DFT results

## F2MoO4Sn (space group Pmmm)
WC results
average volume per atom: 15 Å³ per atom

## HoAgS2 (space group I41/amd)
MACE-MPA-0 (machine-learned potential) results
remark: without LO-TO splitting
maximum zone-center phonon frequency (no LO-TO splitting): 251 cm⁻¹

## L21 Cu2InLa, -3% uniaxial strain parallel to [111]
PET-OMat-S (machine-learned potential) results
average volume per atom: 20 Å³ per atom
experimental value: unstrained Cu2InLa (Fm-3m): volume 20.04 Å³/atom (diffraction)

## Cl2Li5PS4 (space group Amm2)
LDA results
electron effective mass: 1.18 m_e

## BN (space group P-6m2), [1-100]–[0001] shear strain: +0.75%
rev-vdW-DF2 results
theoretical minimum direct band gap: 4.409 eV
experimental value: BN (hexagonal (h-BN), P63/mmc): smallest direct gap 6.4 eV (film, 300 K, photocurrent spectroscopy)

## Bi2Ni2SbTb3 (space group P63/mmc)
PBE results
length of lattice vector a: 4.431 Å
lattice parameter c: 22.98 Å

## BrClCs2 (space group P4/mmm)
optB88-vdW results
formation energy: -2.2 eV atom⁻¹

## hcp Cu (space group P63/mmc), +0.8% biaxial strain in the (0001) plane
PBE+D3(BJ) results
average volume per atom: 11 Å³ per atom
experimental value: unstrained Cu (Fm-3m): volume 11.81 Å³/atom (diffraction)

## Fe4MgNiO8 (space group R3m), ε_biax = -0.8% in the (0001) plane
PBEsol results
remark: not the ground state; doubtful: a reported test of magnetic order or of stability may not show what is said of it
net spin moment: 0.7 μB/atom
experimental value: Fe4MgNiO8 (alloy, Fd-3m): saturation moment per atom 0.2132 μB (nanostructure, 5 K, SQUID saturation magnetization)

## MoPt (space group P-6m2), ε_biax = -3% in the (0001) plane
PET-OMat-S (machine-learned potential) results
frequency of the lowest Γ-point optical mode (negative values denote imaginary frequencies): 142.0 cm⁻¹

## TiNiSb (space group F-43m)
LDA results
average volume per atom: 16 Å³ per atom
experimental value: volume 16.92 Å³/atom (diffraction)

## O3PbSr (space group Pm-3m)
MACE-MPA-0 (machine-learned potential) results
bulk modulus B: 111 GPa

## O7Sc2Ti2 (space group C2/m)
MACE-MPA-0 (machine-learned potential) results
formation energy: -3.5 eV atom⁻¹

## Mo3W (space group R-3m), +2.4% uniaxial strain parallel to [1-100]
PBE results
average volume per atom: 16 Å³ per atom

## hexagonal-diamond Ge (space group P63/mmc)
PBEsol results
frequency of the lowest Γ-point optical mode (negative values denote imaginary frequencies): 48.28 cm⁻¹

## hexagonal close-packed Pb
EAM (force field) results
remark: without LO-TO splitting
maximum zone-center phonon frequency (no LO-TO splitting): 71 cm⁻¹

## GeRb2S3 (space group C2/m), (001) plane strained biaxially by +4.5%, remaining dimensions unchanged
r2SCAN results
theoretical band-gap energy: 2.7 eV

## GeO4Ti (space group Cmmm)
rigid-ion Morse (force field) results
average volume per atom: 10 Å³ per atom

## SSe3TiW (space group P3m1), ε_biax = -3% in the (0001) plane
GFN1-xTB (tight binding) results
energy relative to the unstrained structure: 16.56 meV per atom
mean in-plane stress σ_∥ (positive = tensile): -5.165 GPa

## CFeMn2Sn (space group P4/mmm), P = 4 GPa
r2SCAN results
net spin moment: 1.7 μB/atom

## Cd (space group Fm-3m)
LDA results
theoretical band-gap energy: 0.0 eV
experimental value: Cd (phase not stated): band gap 0 eV (metallic, no gap)

## Y6InGaC2 (space group Fm-3m)
rev-vdW-DF2 results
average volume per atom: 23 Å³ per atom

## Sr2HfRuO6 (space group P4/mcc), +2.4% biaxial strain in the (001) plane, other dimensions held
MACE-MPA-0 (machine-learned potential) results
energy relative to the unstrained structure: 15.62 meV per atom
mean in-plane stress σ_∥ (positive = tensile): 7.438 GPa

## InGa4Sb3As2 (space group R3m)
PET-OMAD-S (machine-learned potential) results
elastic stiffness c44: 23.42 GPa